AuRb₂Br (Cmcm) | r2SCAN | theoretical lowest direct band-gap energy E_dir: 0.757 eV
Mg₃BN₃ (magnesium boron nitride) (P4/mmm), uniaxially strained by -1% along [001] | r2SCAN | mean atomic volume: 10.5 Å³/atom [observed: unstrained Mg3BN3 (P63/mmc): volume 12.46 Å³/atom (diffraction)]
MgBiO3 (R-3) | BEEF-vdW | harmonic mean of the directional hole effective masses: 1.821 m₀ | G_H: 63.27 GPa | E_Hill: 159.3 GPa | second-order elastic constant C11: 208.7 GPa | second-order elastic constant C12: 74.10 GPa
AlGaIn₂P₄ (Pmm2) | TASK | theoretical band gap: 2.20 eV [observed: Al0.25Ga0.25In0.5P (alloy, F-43m): band gap 2.25 eV (disordered alloy, at direct-indirect crossover composition)]
Au₆BSn₂ (Fm3̄m), in the unit cell of Ni₆BSn₂ | HSE12 (remark: doubtful) | electronic density of states near the Fermi level (within about 0.2 eV): 0.276 states/eV per atom
NaBeAs (P63/mmc) | PBEsol | static dielectric constant: 12.4
Zn₃S₂Te (Imm2) | PET-OMAD-S (machine-learned potential) | G_H: 30.04 GPa | E_Hill: 77.98 GPa | isotropic Poisson ratio (VRH): 0.298 | v_L (polycrystal): 4.605 km s⁻¹ | transverse sound velocity v_t of the polycrystalline aggregate: 2.471 km s⁻¹ | Θ_D (elastic): 294.0 K
MoZrSeTe₃ (P3m1) | r²SCAN+rVV10 | heat of formation: -0.71 eV atom⁻¹
PtSn₂S₄Se₂ (C2/m), (100) in-plane biaxial strain of -0.5% | r²SCAN+D3(BJ) | mean atomic volume: 22.7 Å³/atom
W3MoS3Se5 (P3m1) | HISS | theoretical band gap: 1.10 eV
B19 IrW, (100) in-plane biaxial strain of +0.75% | r2SCAN (remark: without LO-TO splitting) | highest Γ-point phonon frequency: 180 cm⁻¹
CdCu₂GeS₂Te₂ (Fmm2) | evGW0@r²SCAN | theoretical lowest direct band-gap energy E_dir: 0.509 eV
LaMgZn2Al2 (P-3m1) | PBEsol | electron-phonon resistivity at 300 K: 34.5 micro-ohm cm
Ba2La2O2SeS2 (C2/m) | r2SCAN | ρ: 4.985 g/cm³ | mean nearest-neighbor separation: 2.524 Å | unit-cell parameter a: 13.89 Å | b-axis length: 4.268 Å | lattice parameter c: 9.894 Å | β (conventional cell): 124.3 °
IrTi (Pmma) | HSE06 (remark: without LO-TO splitting) | highest Γ-point phonon frequency: 274 cm⁻¹
SnTa (Cmmm) | PBEsol | electronic density of states near the Fermi level (within about 0.4 eV): 0.539 states/eV per atom | ω_max(Γ) of the simulation cell: 212.0 cm⁻¹